Calculated properties

With LDA, we obtain for Ge2H8N2 (space group P2_1/c) a calculated smallest direct gap of 2.935 eV.
Calculations on Bi4As2O3 (space group P-3m1) with HSE06+D3 yield a calculated smallest direct gap of 1.211 eV.
With HSE12s, we obtain for Cd2Be3O5 (cadmium beryllium oxide) (space group I-4m2) a calculated smallest direct gap of 3.091 eV.
Calculations on Cu4HfZrSe6 (copper hafnium zirconium selenide) (space group Pm) with vdW-DF-cx yield a calculated smallest direct gap of 0.395 eV.
With r2SCAN, we obtain for K4BeAsP (space group R3m) a calculated smallest direct gap of 1.457 eV.
With GW (G0W0 from r2SCAN), we obtain for PbZn3Se3Te (space group Imm2) (on the lattice of CdZn3Se3Te) a calculated smallest direct gap of 1.624 eV.
Calculations on K2CN2 (space group I4/mmm) with HSE06 yield a calculated smallest direct gap of 3.216 eV.
Calculations on PbCdSSe (space group Cm) with PBEsol0 yield a calculated smallest direct gap of 2.303 eV.
Calculations on ZrPtO4 (zirconium platinum oxide) (space group I4_1md) with B3PW91 yield a calculated smallest direct gap of 3.030 eV.
Calculations on Pb4GeS2Se3 (space group R3m) with PBEsol (remark: doubtful: the gap is so narrow that the bands may be crossed or inverted) yield a calculated smallest direct gap of 0.086 eV.
Calculations on TlSnGaF6 (space group P3) with vdW-DF3-opt1 yield a calculated smallest direct gap of 4.164 eV.
With LDA, we obtain for monoclinic ScOF (space group P2_1/c) (+1% biaxial strain in the (001) plane) a calculated smallest direct gap of 4.453 eV.
Calculations on CaN6 (space group Fddd) (-1.2% biaxial strain in the (100) plane) with LMBJ yield a calculated smallest direct gap of 4.697 eV.
Calculations on SrLuF5 (space group C2/c) with BLYP yield a calculated smallest direct gap of 7.046 eV.
With HSE06+D3(BJ), we obtain for Zr2I5Br (space group Amm2) (on the lattice of Zr2I5Cl) (remark: doubtful: a control may not isolate what it is meant to, or may not be quite as described) a calculated smallest direct gap of 0.847 eV.
Calculations on epsilon-InSe (+1.2% uniaxial strain along [11-20]) with GW (G0W0 from HSE06) yield a calculated smallest direct gap of 1.468 eV. As measured, unstrained InSe (P-6m2) has a band gap of 1.31 eV (4 K, near-band-edge photoluminescence peak).
Calculations on HgCd3Se4 (mercury cadmium selenide) (space group R3m) (on the lattice of HgCd3S4) with LMBJ yield a calculated smallest direct gap of 1.349 eV.
Calculations on Zn6S2Te3Se (space group P1) with r2SCANh yield a calculated smallest direct gap of 2.217 eV.
With HSE06+D3, we obtain for CO2-I (at 2 GPa) a calculated smallest direct gap of 8.791 eV.
With HSEsol, we obtain for RbKNaP (rubidium potassium sodium phosphide) (space group P6_3mc) a calculated smallest direct gap of 0.854 eV and a median energy of the optical transitions of 3.638 eV.
With HSE06, we obtain for HfZrPtS6 (space group Cm) a calculated smallest direct gap of 1.917 eV.
With HSE06, we obtain for 8H-SiC (+3.6% shear strain between [11-20] and [1-100]) a calculated smallest direct gap of 3.761 eV, a median energy of the optical transitions of 8.875 eV, an energy relative to the unstrained cell of 8.520 meV/atom and a shear stress of 7.382 GPa. Experiment gives unstrained SiC (cubic, F-43m) a smallest direct gap of 6.0 eV (300 K).
Calculations on rock-salt KBr (+3% uniaxial strain along [111]) with DD-RSH-CAM yield a calculated smallest direct gap of 7.574 eV. Experimentally, unstrained KBr (rock salt, Fm-3m) has a band gap of 7.4 eV (mostly low-temperature values).
With GW (G0W0 from PBE), we obtain for h-BN (space group P63/mmc) a calculated smallest direct gap of 5.127 eV. Experiment gives BN (hexagonal layered, P63/mmc) a smallest direct gap of 6.36 eV (film, 300 K, photocurrent excitation spectroscopy).
Calculations on NiHgF6 (nickel mercury fluoride) (space group R-3) with HSE06 yield a calculated smallest direct gap of 3.104 eV.
Calculations on La6SiC2I6 (space group C2/m) (on the lattice of Y6SiC2I6) with HSE06+D3(BJ) yield a calculated smallest direct gap of 0.440 eV.
With QSGW, we obtain for ZnBr2 (zinc bromide) (space group I-42d) a calculated smallest direct gap of 6.522 eV.
With PBEsol, we obtain for AgNbWO6 (space group P-421m) a calculated smallest direct gap of 2.060 eV.
With r2SCAN, we obtain for LiNbO3-type ZnTiO3 (space group R3c) a calculated smallest direct gap of 3.262 eV. In the lab, ZnTiO3 (R-3) shows a band gap of 3.1 eV.
Calculations on Ag2AsOF5 (space group Imm2) (-2% biaxial strain in the (001) plane) with PBEsol+D3 yield a calculated smallest direct gap of 1.487 eV.
With rev-vdW-DF2, we obtain for NbOBrI2 (space group C2/m) (+1% biaxial strain in the (010) plane) a calculated smallest direct gap of 0.694 eV.
With r2SCAN, we obtain for LaZrNO2 (space group I2_12_12_1) a calculated smallest direct gap of 2.856 eV. Measurements on LaZrNO2 (Pnma) find a band gap of 2.8 eV.